Within DFT-PBEsol, GaPt2Sr2 in C2/m is found to have a cell volume per atom of 23 Å3/atom. Within vdW-DF2, beta-TaNO in P21/c (+2% biaxial strain in the (001) plane) is found to have a cell volume per atom of 12 Å3/atom. Measurements on unstrained TaNO (P21/c) find a volume of 10.66 Å³/atom (diffraction). CaAl2SiSn in P3m1 was studied in N12, where its cell volume per atom equals 22 Å3/atom. Within DFT-r2SCAN, Zr2WN in P63/mmc is found to have a cell volume per atom of 16 Å3/atom. Sn2In3 in P-3m1 was studied in DFT-PBEsol, where its cell volume per atom equals 28 Å3/atom. Within DFT-r2SCAN, AgPd2Lu in P4/mmm is found to have a cell volume per atom of 17 Å3/atom. Al3InP2SbAs in Amm2 (1.5 GPa) was studied in PET-MAD-S 1.6 (machine-learned potential), where its cell volume per atom equals 24 Å3/atom. Hf2PdAg3 in P4mm was studied in PET-OMAD-S (machine-learned potential), where its cell volume per atom equals 18 Å3/atom.